First-principles data

When MgPt2Zn3 (No. 191) is calculated with HSE06 hybrid DFT, the K0 is 121 GPa.
We ran EAM (force field) on TaW5 (No. 65) (under 6 GPa pressure) and found that its mean atomic volume is 16 A^3/atom.
When IrGe2 (Pnnm) is calculated with HSE06 hybrid DFT, the DOS within ~0.4 eV of EF is 0.302 states/eV per atom.
We ran r2SCAN+D3(BJ) on Sn2TiSe6 (No. 148) and found that its DOS within ~0.2 eV of EF is 0.182 states/eV per atom.
We ran HSE06 hybrid DFT on Ti3WZn2 (No. 123) (lattice parameters set to Ti3WAl2 values) and found that its DOS within ~0.2 eV of EF is 0.586 states/eV per atom.
When Se5S3 (No. 1) is calculated with r2SCAN+D3(BJ), the calculated energy gap is 1.7 eV.
When ZrMoSe3Te (P3m1) is calculated with r2SCAN meta-GGA (remark: doubtful: it includes the strain energy of another functional's geometry), the formation energy per atom is -0.9 eV atom⁻¹.
We ran DFT-LDA on Na3AuO (No. 221) (+1% equibiaxial strain in (001)) and found that its calculated energy gap is 1.0 eV.
We ran evGW0@PBEsol on gamma-Ge3N4 (Fd-3m) (-2% uniaxial strain along [001]) and found that its calculated minimum vertical band gap is 3.125 eV.
When Hf4RuCo (No. 97) is calculated with SOGGA (remark: without LO-TO splitting), the highest Γ-point phonon frequency is 253 cm⁻¹.
When AlB4N5 (No. 44) (under 3 GPa pressure) is calculated with r2SCAN meta-GGA, the mean atomic volume is 7 A^3/atom.
We ran AM05 on Rb2NaZrOF5 (No. 107) and found that its formation energy per atom is -3.2 eV atom⁻¹.
We ran optB88-vdW on zinc silicon arsenide (No. 160) and found that its calculated energy gap is 0.0 eV. When ZnSiAs2 (chalcopyrite, I-42d) is measured, the band gap is 1.7 eV (298 K).
When NiSn4 (No. 139) is calculated with optB88-vdW, the mean atomic volume is 25 A^3/atom.
When zirconium germanate (No. 65) (-1.5% equibiaxial strain in (001)) is calculated with r2SCAN meta-GGA (remark: without LO-TO splitting), the highest Γ-point phonon frequency is 835 cm⁻¹. As measured, unstrained ZrGeO4 (I41/a) has a highest zone-centre phonon of 802 cm⁻¹ (powder, Raman spectroscopy).
We ran r2SCAN+rVV10 on AlTe (R3m) (at 2 GPa) and found that its mean atomic volume is 29 A^3/atom.